PBEsol predicts that H2CuSiO4 (Pm) has a computed band gap of 0.4 eV. Experiment gives H2CuSiO4 (rhombohedral dioptase, hexahydrate, R-3) a band gap of 3.8 eV (powder, 300 K, UV-VIS reflectance).
PBE gives MgTe3 (P-421m) (-1% biaxial strain in the (001) plane) a computed band gap of 0.4 eV.
r2SCAN+rVV10 predicts that HfSe₄Ta (P3̄m1, No. 164) (strained +3.6% in shear between [112̄0] and [0001]) has a computed band gap of 0.0 eV.
PBEsol0 predicts that Br₂HLiMg (P2/m, No. 10) has a computed band gap of 5.4 eV.
r2SCAN predicts that LiInTe2 (R-3m) has a computed band gap of 0.0 eV. In experiments on LiInTe2 (tetragonal, I-42d), the band gap is 1.5 eV (direct).
HSE06@PBE predicts that wurtzite GaP (P6₃mc, No. 186) (+1% [112̄0] uniaxial strain) has a computed band gap of 2.0 eV. In the lab, GaP (P63mc) shows a band gap of 2.19 eV (nanostructure, film, 10 K, photoluminescence excitation).
r2SCAN predicts that half-Heusler MgCuSb (F-43m) has a computed band gap of 0.0 eV.
RPBE gives AlFeLa₂O₆ (P4/mmm, No. 123) (pressure: 12 GPa) a computed band gap of 0.0 eV.
HSE06@PBE predicts that GeZrO3 (Amm2) has a computed band gap of 3.5 eV.
LDA (VWN) gives C₄Nb₂TaTi (P2/m, No. 10) a computed band gap of 0.0 eV.
r2SCAN gives CrMnO₆Y₂ (P6̄m2, No. 187) a computed band gap of 0.0 eV.
HSE06@PBE predicts that Ga₆SSe₃Te₂ (Cm, No. 8) has a computed band gap of 1.5 eV.
PBE0@PBE gives ordered AlP₀.₇₅As₀.₂₅ (Cm, No. 8) (+3.6% (001) biaxial strain, out-of-plane dimension fixed) a computed band gap of 2.8 eV.
HSE06 gives LiCuCl2 (P4/mmm) a computed band gap of 3.4 eV.
PBE gives ordered Ge₀.₅Si₀.₅O₂ (C2, No. 5) (+1.6% (001) biaxial strain) a computed band gap of 4.5 eV.
PBE predicts that TiTaC2 (P2/m) (+1.5% uniaxial strain along [001]) has a computed band gap of 0.0 eV.
GW (G0W0 from PBE) predicts that ordered GaP₀.₅Sb₀.₅ (P4̄m2, No. 115) has a computed band gap of 0.7 eV.
PBE gives ordered Mg₀.₄Hg₀.₆Te (Imm2, No. 44) a computed band gap of 0.2 eV.
WC predicts that GeHfO₄ (P4̄m2, No. 115) has a computed band gap of 1.0 eV.
PBE predicts that ordered Ba₀.₅Ca₀.₅TiO₃ (P4mm, No. 99) (-1.5% (001) biaxial strain) has a computed band gap of 1.6 eV.
HSE06@PBE gives calcite-type BGaO₃ a computed band gap of 6.0 eV.
PBE predicts that OSSn (P2₁3, No. 198) (uniaxial [110] strain of +3%, laterally clamped) (remark: doubtful: the gap is so narrow that the bands may be crossed or inverted) has a computed band gap of 0.0 eV.
RPBE gives alpha-berlinite (AlO₄P) (pressure: 5 GPa) a computed band gap of 6.1 eV. As measured, AlO4P (phase not stated) at ambient pressure has an optical gap of 8.1 eV.
r2SCAN predicts that NbO₂ (I4₁/amd, No. 141) (+3% (001) biaxial strain, out-of-plane dimension fixed) has a computed band gap of 0.0 eV. In the lab, unstrained NbO2 (I41/a) shows a band gap of 0.88 eV.
LDA+SOC gives ordered Zr₀.₅Ti₀.₅S₂ (P3̄m1, No. 164) a computed band gap of 0.0 eV.
HSEsol predicts that quartz (O₂Si) (P3₂21, No. 154) has a computed band gap of 7.6 eV. In the lab, it shows a band gap of 9.0 eV (quartz, approximate).
HSE06@PBE predicts that Ruddlesden-Popper Sr2ZrO4 (I4/mmm) (-4.5% biaxial strain in the (001) plane) has a computed band gap of 5.6 eV.
PBEsol gives CrTe2 (Pa-3) (spins alternating (001) planes) a computed band gap of 0.0 eV.
WC predicts that ordered Ge₀.₂₅Si₀.₇₅ (P2/m, No. 10) (remark: doubtful: the gap is so narrow that the bands may be crossed or inverted) has a computed band gap of 0.1 eV.
HSE06@PBE gives K₄O₄Pb (P1̄, No. 2) (pressure: 0.5 GPa) a computed band gap of 3.3 eV.
GW (G0W0 from PBEsol) gives STeW (R3m, No. 160) (pressure: 1 GPa) a computed band gap of 0.8 eV.
PBE+rVV10L gives InAs (Immm) a computed band gap of 0.0 eV. In experiments on InAs (F-43m), the band gap is 0.35 eV (bulk).